Formula & Space group & Case & Method & Remark & Result & observed \\
\hline
La$_{2}$ScInO$_{6}$ & C2/m & - & HSE06 & - & theoretical E$_{g}$ 5.74 eV & - \\
Ti$_{3}$Sn & Pm$\bar{3}$m & biaxially strained by -0.8% in the (001) plane & HSE06 & - & theoretical E$_{g}$ 0.00 eV & - \\
Yb6O6SeS2 & P-31m & - & HSE06+BSE & - & n(589 nm) with excitonic effects 2.276 & - \\
Hf$_{3}$TaSn$_{2}$ & P$\bar{3}$m1 & - & revTPSS & - & mean density of states in a window of roughly ±0.2 eV centred on E$_{F}$ 0.514 states/eV per atom & - \\
IrSn & Pm$\bar{3}$m & - & MS-B86bl & doubtful: it includes the strain energy of another functional's geometry & E − E(Cmcm) 323.3 meV/atom & - \\
Pd$_{7}$Pb & Fm$\bar{3}$m & at 4 gigapascals & BEEF-vdW & - & theoretical E$_{g}$ 0.00 eV & - \\
Ir$_{2}$AuCu$_{21}$ & P2/m & - & HSE06 & - & volume per atom 12.5 Å^3/atom & - \\
HfZr$_{3}$Sn$_{2}$As$_{2}$ & P3m1 & - & optB86b-vdW & - & volume per atom 22.0 Å^3/atom & - \\
Na$_{2}$BeGeAs$_{2}$ & P3m1 & - & PET-OMAD-S (machine-learned potential) & - & Hill-averaged shear modulus G$_{H}$ 12.90 GPa; Young's modulus (Voigt–Reuss–Hill average) 34.83 GPa; elastic stiffness constant C$_{11}$ 109.5 GPa; elastic stiffness constant C$_{12}$ 25.34 GPa; elastic stiffness constant C$_{13}$ 13.29 GPa; elastic stiffness constant C$_{33}$ 51.68 GPa & - \\
Pt$_{2}$Al & P6$_{3}$/mmc & - & PBEsol & - & ΔE$_{f}$ -0.81 eV/atom & Pt2Al (Pmma): formation enthalpy -264 kJ/mol, or -0.9121 eV/atom (quoted from the de Boer 1988 and Pretorius 1991 compilations) \\
Mg$_{2}$GdAg & I4/mmm & at 4.5 gigapascals & PBEsol & - & volume per atom 19.8 Å^3/atom & - \\
Sc$_{3}$O & P6$_{3}$/mcm & - & r2SCAN & - & mean density of states in a window of roughly ±0.2 eV centred on E$_{F}$ 0.906 states/eV per atom; Hill-averaged shear modulus G$_{H}$ 55.06 GPa; Young's modulus (Voigt–Reuss–Hill average) 136.2 GPa; elastic stiffness constant C$_{11}$ 153.0 GPa; elastic stiffness constant C$_{12}$ 64.10 GPa; elastic stiffness constant C$_{13}$ 36.10 GPa & - \\